{"compound": "BaZrO3", "space_group": "I4/mcm, tetragonal", "system": "-0.5% uniaxial strain along [001]", "observed": "unstrained BaZrO3 (cubic perovskite, Pm-3m): smallest direct gap = 5.3 eV (Γ-Γ)", "method": "HSE06@PBE", "calculated lowest direct bandgap [eV]": 5.114}
{"compound": "ScTaAl2As2", "space_group": "F222", "method": "PBEsol", "average volume per atom [A^3/atom]": 16.7}
{"compound": "Ga2SeS", "space_group": "P6_3mc, hexagonal", "system": "+1.5% biaxial strain in the (0001) plane, other dimensions held", "method": "r2SCAN", "CBM effective mass [m_0]": 0.17}
{"compound": "SiC", "space_group": "P-6m2, hexagonal", "system": "+2% uniaxial strain along [1-100]", "observed": "unstrained SiC (R3m): volume = 10.33 Å³/atom (diffraction)", "method": "GFN1-xTB (tight binding)", "average volume per atom [A^3/atom]": 16.1}
{"compound": "CePdGa6", "space_group": "P4/mmm, tetragonal", "method": "PBE", "ΔHf [eV per atom]": -0.48}
{"compound": "MnPtCo2Ni4", "space_group": "Pmm2, orthorhombic", "system": "on the lattice of MnFeCo2Ni4", "method": "PBEsol", "electronic density of states near the Fermi level (within about 0.2 eV) [states/eV per atom]": 1.519, "DOS spin polarization near EF [%]": -1.54, "largest single-site spin moment (m_max) [Bohr magnetons]": 2.146}
{"compound": "rutile-type PdF2", "observed": "density = 5.8 g/cm³ (tetragonal), a = 4.94, c = 3.387 Å (rutile type)", "method": "PBEsol", "mass per unit volume [g/cm³]": 5.982, "lattice parameter along the a axis [Å]": 4.816, "unit cell dimension c [Å]": 3.457, "mean Pd-site bond distance (CN = 6) [Å]": 2.145}
{"compound": "α-B6O", "system": "-1.6% uniaxial strain along [1-100]", "method": "PET-MAD-S 1.6+D3(BJ) (machine-learned potential)", "ΔE vs. the undeformed cell [meV atom⁻¹]": 2.852, "stress along the uniaxial loading direction (positive for tension) [GPa]": -8.177}